## FeSi-type CrSi
GGA-PBEsol results
cell volume per atom: 11.8 Å^3/atom
measured: volume 12.33 Å³/atom (diffraction)

## ordered Si0.5Ge0.25Sn0.25 [R3m]
SevenNet-l3i5 (machine-learned potential) results
cell volume per atom: 24.8 Å^3/atom

## ordered Sn0.125Si0.875C [F-43m]
MACE-MPA-0 (machine-learned potential) results
cell volume per atom: 11.2 Å^3/atom

## LiSr3CaGaAs4 [Cm]
GGA-PBE results
cell volume per atom: 27.2 Å^3/atom

## SrBaIrO4 [I4mm]
GGA-PBEsol results
cell volume per atom: 14.5 Å^3/atom

## ordered Sn0.5Si1.5Ge3Pb [P31m]
r²SCAN results
cell volume per atom: 25.8 Å^3/atom

## Co2MnWP2 [Pmn21]
GGA-PBE results
cell volume per atom: 11.8 Å^3/atom

## alpha-Ti
GGA-PBE results
cell volume per atom: 17.4 Å^3/atom
measured: volume 17.66 Å³/atom (diffraction)